DFT results

We ran r2SCAN on Pt2NiSi3 [R3m, rhombohedral] (-2% biaxial strain in the (11-20) plane) and found that its mean atomic volume is 15.2 Å³/atom.
We ran SevenNet-l3i5 (machine-learned potential) on Pb2HgZn2Se5 [R3m, rhombohedral] and found that its mean atomic volume is 30.8 Å³/atom.
When C4H12F4O2S2Sn2 (P-1) at ambient pressure is measured, the volume is 11.90 Å³/atom (100 K, diffraction). We ran r2SCAN+D3(BJ)-ATM on C4H12F4O2S2Sn2 [P-1, triclinic] (at 4.5 GPa) and found that its mean atomic volume is 9.5 Å³/atom.
When Co2PtAl4 [Imm2, orthorhombic] is calculated with r2SCAN, the mean atomic volume is 13.2 Å³/atom.